DFT results

Q: What does r²SCAN give for tetragonal GaSc₂N₃ in I4/mmm, #139 (-1% biaxial strain in the (001) plane)?
A: The volume is 10.8 Å³/atom.

Q: What does TM give for tetragonal Sc₃PTe₂ in I4/mmm, #139?
A: The volume is 22.8 Å³/atom.

Q: What does r²SCAN give for tetragonal Al₂InCo₃ in P4/mmm, #123?
A: The volume is 12.4 Å³/atom.

Task: estimate the HSE06 result for orthorhombic AlInMn in Pmmm, #47.
Answer: volume 21.0 Å³/atom

Q: What does BLYP give for trigonal Al₂NP in P3m1, #156 (-1% biaxial strain in the (0001) plane)?
A: The volume is 15.8 Å³/atom.

Experiment gives BN (F-43m) a volume of 5.91 Å³/atom (diffraction).
Q: What does GFN1-xTB (tight binding) give for BN in P-6m2?
A: The volume is 9.3 Å³/atom.

Task: estimate the SevenNet-l3i5+D3(BJ) (machine-learned potential) result for tetragonal BiSbOS₂ in P4/nmm, #129.
Answer: volume 20.5 Å³/atom

Task: estimate the LDA result for monoclinic Ga₂AlInTeSe₃ in Cm, #8 (-0.8% biaxial strain in the (100) plane).
Answer: volume 26.3 Å³/atom

As measured, ZnO (P63mc) has a volume of 11.90 Å³/atom (298 K, diffraction).
Task: estimate the PET-OMat-S+D3(BJ) (machine-learned potential) result for trigonal zinc oxide in P3m1, #156.
Answer: volume 12.1 Å³/atom

Task: estimate the PBEsol result for tetragonal Pt₂Mo₂Ti₃Hf in I4mm, #107 (-1.2% biaxial strain in the (110) plane).
Answer: volume 15.7 Å³/atom

Q: What does BEEF-vdW give for monoclinic Sn₅GeAs₆ in Cm, #8?
A: The volume is 29.6 Å³/atom.

Q: What does PBEsol give for MgPtPdSi in Pmmm?
A: The volume is 14.3 Å³/atom.

Q: What does PET-OMAD-S+D3(BJ) (machine-learned potential) give for rhombohedral Zn₄MgSe₅ in R3m, #160?
A: The volume is 22.3 Å³/atom.

Task: estimate the r²SCAN result for RbIn2TlSe4 in P-6m2 (+2% biaxial strain in the (10-10) plane).
Answer: volume 28.7 Å³/atom

Task: estimate the PET-OMAD-S (machine-learned potential) result for monoclinic Cd₂Mg₂STe₃ in Cm, #8 (at 1 GPa).
Answer: volume 30.2 Å³/atom

Task: estimate the r²SCAN result for Mg2Cd3HgSe6 in P3m1.
Answer: volume 28.1 Å³/atom